Calculated properties

1. ordered Ge0.125Si0.875C (space group P3m1, no. 156): HSE06@PBE computed direct gap Eg,dir 4.388 eV
2. ordered Sn0.25Si0.75S2 (space group C2, no. 5): HSE06 computed direct gap Eg,dir 3.361 eV
3. Sr2ZrTiO6 (space group Fm-3m, no. 225): PBE computed direct gap Eg,dir 2.401 eV
4. NaNbO3 (space group R3m, no. 160): LDA computed direct gap Eg,dir 3.377 eV [observed: NaNbO3 (Pbcm): smallest direct gap = 4.45 eV (295 K, spectroscopic ellipsometry)]
5. Ga2S2Te (space group I41md), +3.6% biaxial strain in the (001) plane: PBEsol computed direct gap Eg,dir 2.048 eV
6. NaLiO (space group F-43m, no. 216): GW (G0W0@PBE) computed direct gap Eg,dir 4.893 eV
7. MoSe2, two-dimensional crystal, in the MoS2 lattice: LDA computed direct gap Eg,dir 1.941 eV
8. KY2AgO4 (space group C2/m), -2.4% biaxial strain in the (010) plane: PBE computed direct gap Eg,dir 2.659 eV
9. Cu2PbGeSe4 (space group I-4, no. 82), (001)-plane biaxial strain: -1.5%: PBE (remark: doubtful: the gap is so narrow that the bands may be crossed or inverted) computed direct gap Eg,dir 0.489 eV
10. GaP (space group P63/mmc): optB88-vdW computed direct gap Eg,dir 0.750 eV [observed: GaP (phase not stated): smallest direct gap = 2.76 eV (first direct optical transition)]
11. SiO2 (space group P6222, no. 180), uniaxial strain ε = -0.75% along [1-100]: HSE06 computed direct gap Eg,dir 7.693 eV [observed: unstrained SiO2 (P42/mnm): optical gap = 8.75 eV (single crystal, 290 K, optical absorption threshold)]
12. wurtzite AlSb, (11-20)-plane biaxial strain: +1%: HSE06 computed direct gap Eg,dir 1.456 eV [observed: unstrained AlSb (zincblende, F-43m): smallest direct gap = 2.32 eV (77 K, optical)]